Compound & Space group & System & Functional & Result & experiment \\
\hline
H2Li2NaP & Pmc21, no. 26 & - & r2SCAN+rVV10 & formation energy -0.5 eV/atom & - \\
ZrGe2O6 & C2 & - & DFT-HSE06 & calculated least direct gap 6.11 eV & - \\
K2PbF6 & P-3m1 & - & DFT-r2SCAN & calculated band gap 4.2 eV & - \\
AuCaSi & P63/mmc, no. 194 & - & r2SCAN+rVV10 & spin polarisation of the current, negative for the minority spin -14 %; root-mean-square Fermi velocity 7.33 10⁵ m/s; lowest plasma frequency of any direction 3.58 eV; resistivity times mean free path 15.3 10⁻¹⁶ Ω m²; resistivity times mean free path, along the best axis 13.1 10⁻¹⁶ Ω m²; resistivity times mean free path, along the worst axis 23.2 10⁻¹⁶ Ω m² & - \\
Cd2P2Se6 & R-3, no. 148 & - & DFT-HSE06 & calculated least direct gap 2.32 eV & - \\
Hf3GeO8 & I-42m & - & DFT-r2SCAN & calculated least direct gap 5.39 eV & - \\
BiLiO4Pd2 & P4/nmm, no. 129 & - & DFT-r2SCAN & formation energy -1.1 eV/atom & - \\
marcasite-type OsSb2 & - & temperature: 300 & DFT-r2SCAN & lattice thermal conductivity in its best direction at 300 K by the Boltzmann equation in r2SCAN 26.90 W/(m K); lattice thermal conductivity in r2SCAN at 300 K in the worst direction 24.57 W/(m K); ratio of the lattice thermal conductivity in r2SCAN at 300 K in the best direction to that in the worst 1.1; mean lattice thermal conductivity with one isotope of each element at 300 K by the Boltzmann equation in r2SCAN 26.40 W/(m K); mean width of the phonons, as a share of their frequency, in r2SCAN at 300 K 0.3 %; share of the lattice thermal conductivity that is tunnelling between modes at 300 K by the Boltzmann equation in r2SCAN 0.0 % & - \\
PdPtCl6 & P-1 & - & r2SCAN+rVV10 & density 4.88 g/cm³; energy above competing phases 50 meV/atom; cohesive energy 2.92 eV/atom & - \\
Na3SbSeS3 & R3m & - & DFT-r2SCAN & electronic permittivity 4.55; lowest optical vibration at Γ 52 cm⁻¹; highest vibration at Γ, with the longitudinal shift 400 cm⁻¹; mean frequency of the polar vibrations 66 cm⁻¹ & - \\
Nb2NClF6 & Pma2 & - & the Bethe-Salpeter equation (on r2SCAN's bands) & binding energy of the lowest singlet exciton by the Bethe-Salpeter equation 1.103 eV; height of the first bright exciton above the lowest singlet 107 meV; separation of the lowest singlet from the first that isn't dark 107 meV; total oscillator strength of the first bright exciton 1.32 per nm³; best-polarised oscillator strength of the first bright exciton 4.0 per nm³; height of the lowest singlet exciton above the lowest triplet 60.7 meV & - \\
Ta2Se & P4/nmm & - & DFT-r2SCAN & volume 20 Å³/atom & volume = 18.67 Å³/atom (diffraction) \\
GaInTe4Zn & I-4, no. 82 & start: r²SCAN & derived from G₀W₀@r2SCAN & calculated mismatch between the G0W0 gap and 1.7 eV 0.03 eV & - \\
Na2ThSb2 & P-3m1 & temperature: 600, carriers: holes, doping: 19 & strained cells' stresses (r2SCAN+rVV10) & longitudinal modulus, as AMSET was given it 69 GPa & - \\
CsSnBr2F & Cmcm & - & DFT-r2SCAN & volume 35 Å³/atom & - \\
monoclinic Ga2S3 & Cc, no. 9 & - & DFT-HSE06 & calculated band gap 3.0 eV & band gap = 2.8 eV \\